DFT results

* WMoAl<sub>10</sub> (space group P312), +1% biaxial strain in the (0001) plane: PET-OMAD-S (machine-learned potential) V/N 15.3 Å³ per atom
* L12 LaSn3 (space group Pm-3m): GGA-PBEsol V/N 26.4 Å³ per atom [measured: volume = 27.17 Å³/atom (diffraction)]
* Rb (space group Im-3m): r2SCAN meta-GGA V/N 95.1 Å³ per atom [measured: volume = 88.70 Å³/atom (90 K, diffraction)]
* Cr<sub>2</sub>Te<sub>3</sub> (space group P-31c), +2% biaxial strain in the (0001) plane: CHGNet 0.3.0 (machine-learned potential) V/N 26.1 Å³ per atom [measured: unstrained Cr2Te3 (P-31c): volume = 24.27 Å³/atom (diffraction)]
* TaNiGe<sub>2</sub> (space group I4/mmm): GGA-PBEsol V/N 14.6 Å³ per atom
* MoN (space group P6<sub>3</sub>/mmc), -1% biaxial strain in the (0001) plane: GGA-PBEsol V/N 9.7 Å³ per atom [measured: unstrained MoN (P63mc): volume = 10.01 Å³/atom (diffraction)]
* wurtzite ZnS: GGA-PBEsol V/N 19.2 Å³ per atom [measured: volume = 19.81 Å³/atom (diffraction)]
* ThCd<sub>2</sub> (space group P6/mmm): MACE-MPA-0 (machine-learned potential) V/N 25.7 Å³ per atom
* CuPt-ordered In<sub>2</sub>AsSb: GGA-PBE V/N 33.3 Å³ per atom
* VWO<sub>5</sub> (space group I4mm), at 5 GPa: r2SCAN meta-GGA V/N 16.0 Å³ per atom
* Nb3Sb (space group Pm-3n), +2% uniaxial strain along [110]: GGA-PBE V/N 18.6 Å³ per atom [measured: unstrained Nb3Sb (Pm-3n): volume = 18.24 Å³/atom (diffraction)]
* SnWO<sub>5</sub> (space group I4mm): GGA-PBEsol V/N 18.5 Å³ per atom
* AgI (space group Fm-3m): PET-OMAD-S (machine-learned potential) V/N 26.8 Å³ per atom [measured: AgI (P6mm): volume = 34.45 Å³/atom (diffraction)]
* VC (space group P63/mmc): LAK V/N 10.8 Å³ per atom [measured: VC (Fm-3m): volume = 9.14 Å³/atom (diffraction)]
* 3C-SiC: rSCAN V/N 10.3 Å³ per atom [measured: volume = 10.35 Å³/atom (diffraction)]
* SnC (space group P6<sub>3</sub>mc): GGA-PBEsol V/N 15.9 Å³ per atom
* CaZrO<sub>3</sub> (space group R-3): GGA-PBE V/N 14.0 Å³ per atom [measured: CaZrO3 (Pm-3m): volume = 12.99 Å³/atom (diffraction)]
* Li2La2SnSi2 (space group Cmc21): PET-OMat-S (machine-learned potential) V/N 22.9 Å³ per atom
* CsNa<sub>3</sub>Se<sub>6</sub> (space group Cm): PET-MAD-S 1.6 (machine-learned potential) V/N 28.8 Å³ per atom
* TiB (space group Pnma), -0.8% biaxial strain in the (001) plane: PET-OMAD-S (machine-learned potential) V/N 10.3 Å³ per atom [measured: unstrained TiB (Pnma): volume = 10.67 Å³/atom (diffraction)]
* Sn<sub>2</sub>GeSi (space group C2/m): GFN1-xTB (tight binding) V/N 27.2 Å³ per atom
* Zr<sub>4</sub>NbN<sub>5</sub> (space group R-3m): GGA-PBEsol V/N 11.5 Å³ per atom
* Ba<sub>2</sub>PCl (space group R-3m), +1.5% biaxial strain in the (10-10) plane: GGA-PBEsol V/N 34.6 Å³ per atom [measured: unstrained Ba2PCl (R-3m): volume = 35.15 Å³/atom (diffraction)]
* brizziite (NaSbO<sub>3</sub>), +1% biaxial strain in the (0001) plane: r2SCAN meta-GGA V/N 13.1 Å³ per atom [measured: unstrained NaSbO3 (R-3): volume = 12.92 Å³/atom (diffraction)]
* Li3InAs2Mo2O14 (space group P-1): r2SCAN meta-GGA V/N 12.0 Å³ per atom
* K<sub>3</sub>SbS<sub>4</sub> (space group I-43m): GGA-PBEsol V/N 27.9 Å³ per atom [measured: K3SbS4 (Cmc21): volume = 29.12 Å³/atom (diffraction)]
* SnSi<sub>5</sub>C<sub>6</sub> (space group P31m): RPBE V/N 11.6 Å³ per atom
* Ti<sub>3</sub>Mo<sub>4</sub> (space group C2/m): PET-OMAD-S (machine-learned potential) V/N 15.4 Å³ per atom
* SrAl<sub>2</sub>Si<sub>2</sub> (space group P-3m1): r2SCAN meta-GGA V/N 22.6 Å³ per atom
* ScYAl<sub>2</sub>O<sub>6</sub> (space group P4/mmm), at 20 GPa: GGA-PBE V/N 9.2 Å³ per atom
* GaS (space group R3m): PET-OMat-S+D3(BJ) (machine-learned potential) V/N 21.4 Å³ per atom [measured: GaS (P63/mmc): volume = 21.57 Å³/atom (diffraction)]
* HfTiO<sub>4</sub> (space group Pmmn), at 5 GPa: GGA-PBE V/N 10.4 Å³ per atom